Computed values

compound; space group; case; observed; functional; remark; result
copper indium tin antimonide Cu₃In₅Sn₃Sb; Amm2; -; -; WC; -; density of electronic states g(E) within roughly 0.4 eV on either side of the Fermi level 0.408 states/eV per atom
Sn2SiGeO8; Cmmm; -; -; r2SCAN; -; hole effective mass m_h* harmonically averaged over directions 1.402 m_0
LiAlPBr; P63mc; -; -; PBEsol; -; "ρ 2.514 g/cm^3; mean nearest-neighbour distance 2.364 angstrom; cell parameter a 4.169 angstrom; c-axis length 12.71 angstrom; avg. NN distance at the Br site (4 neighbors) 2.787 angstrom"
vanadium niobium tantalum oxide VNb₂TaO₈; P2/m; biaxially strained by -1% in the (100) plane; -; MACE-MPA-0 (machine-learned potential); -; "strain-induced change in total energy 1.381 meV per atom; mean in-plane stress σ_∥ (positive = tensile) -1.821 GPa"
SiGeO₄; P1; -; -; PBE; doubtful: it includes the strain energy of another functional's geometry; ΔE relative to the P21 configuration -20.14 meV per atom
ferric oxide; R-3c; uniaxial strain ε = +2% along [11-20]; -; rigid-ion Morse (force field); -; "strain-induced change in total energy 3.399 meV per atom; longitudinal stress in uniaxial tension (+) or compression (−) 5.793 GPa"
La2FeZrS6; Fm-3m; -; -; PBEsol; -; formation enthalpy -1.49 eV atom⁻¹
Al₅PAs₄; I-4m2; -; -; LAK; -; formation enthalpy -0.62 eV atom⁻¹
SnSi₂O₆; C222; -; -; HSE06; -; calculated minimum direct energy gap 5.363 eV
cadmium zinc sulfide Cd₂ZnS₃; I-4m2; uniaxial strain ε = +2% along [100]; -; r2SCAN; -; "hole effective mass m_h* harmonically averaged over directions 0.392 m_0; strain-induced change in total energy 1.649 meV per atom; longitudinal stress in uniaxial tension (+) or compression (−) 1.174 GPa"
scandium indium oxide ScInO₃; R32; -; -; PBEsol; -; "cell parameter a 5.399 angstrom; c-axis length 14.45 angstrom; ρ 5.674 g/cm^3; mean nearest-neighbour distance 2.093 angstrom; min. Sc–1NN distance 2.066 angstrom; distance from scandium to the furthest atom in its first coordination sphere 2.183 angstrom"
GdZnTl; P63/mmc; +1.6% biaxial strain in the (0001) plane; -; r2SCAN; -; magnetic moment per atom 2.52 μB per atom
InGa₅Se₄S₂; Cm; biaxially strained by +3.6% in the (100) plane, cell otherwise fixed; -; PBE+D3(BJ); -; "hole effective mass m_h* harmonically averaged over directions 0.224 m_0; strain-induced change in total energy 15.10 meV per atom; mean in-plane stress σ_∥ (positive = tensile) 2.613 GPa"
strontium zirconium copper silicide SrZrCu₄Si₄; P4mm; -; -; SevenNet-l3i5 (machine-learned potential); without LO-TO splitting; highest optical phonon frequency at Γ 351 cm^-1
intermetallic Ni₃Pt; Imm2; -; -; PBE; -; "density of electronic states g(E) within roughly 0.2 eV on either side of the Fermi level 1.799 states/eV per atom; mean Fermi speed 1.911 10⁵ m/s; spin polarization near the Fermi level -78.81 %; largest single-site spin moment (m_max) 0.720 μB"
PbSnSSe; R3m; biaxially strained by +2% in the (0001) plane, cell otherwise fixed; -; PBEsol; -; "strain-induced change in total energy 7.371 meV per atom; mean in-plane stress σ_∥ (positive = tensile) 2.360 GPa"
Cd₃Mg₂S₄Se; R3m; -; -; r2SCAN; doubtful: it includes the strain energy of another functional's geometry; formation enthalpy -1.11 eV atom⁻¹
BAl3As4; P-43m; -; -; PBEsol; -; volume 20.4 Å³ per atom
Mn4InAlB4; Cmmm; spins ferromagnetic; -; WC; -; "density of electronic states g(E) within roughly 0.4 eV on either side of the Fermi level 0.682 states/eV per atom; spin polarization near the Fermi level 5.53 %; largest single-site spin moment (m_max) 0.211 μB"
Cd₈S₇Se; P3m1; -; -; PBE; -; electron effective mass 0.12 m_0
PtNiGeSi; Pm; biaxially strained by +2% in the (010) plane; -; PET-OMat-S (machine-learned potential); -; volume 14.7 Å³ per atom
K₃Br₂I; I4/mmm; -; -; PBE; -; calculated minimum direct energy gap 4.069 eV
vanadium diselenide; -; ultrathin sheet, same cell size and shape as SnSe₂; -; PBEsol; -; magnetic moment per atom 0.34 μB per atom
intermetallic BeCo; Pm-3m; -; volume = 8.85 Å³/atom (diffraction); MACE-MPA-0 (machine-learned potential); -; volume 8.7 Å³ per atom
YAgSTe; Pmm2; biaxially strained by +1% in the (001) plane; -; PBEsol; -; "strain-induced change in total energy 1.254 meV per atom; mean in-plane stress σ_∥ (positive = tensile) 0.938 GPa"
potassium chloride; -; -; band gap = 8.4 eV (rocksalt); PBE; -; calculated minimum direct energy gap 4.978 eV
barium zinc hydride Ba₂ZnH₆; I4/mmm; -; -; PBEsol; -; electron effective mass 0.43 m_0
titanium niobium nitride Ti₅NbN₆; P-3m1; -; -; MACE-MPA-0 (machine-learned potential); -; lowest zone-center optical phonon frequency (negative if imaginary) 103.6 cm^-1
CsCl-type ZrRh; -; -; volume = 17.24 Å³/atom (diffraction); PBE; -; volume 17.9 Å³ per atom
IrO2; P42/mnm; -; volume = 10.68 Å³/atom (diffraction); PBE; -; volume 11.0 Å³ per atom
TaN; P-62m; -; volume = 11.34 Å³/atom (diffraction); LDA; -; volume 11.0 Å³ per atom
hafnium tin sulfide HfSn₃S₈; -; ultrathin sheet; -; r2SCAN; -; hole effective mass m_h* harmonically averaged over directions 0.380 m_0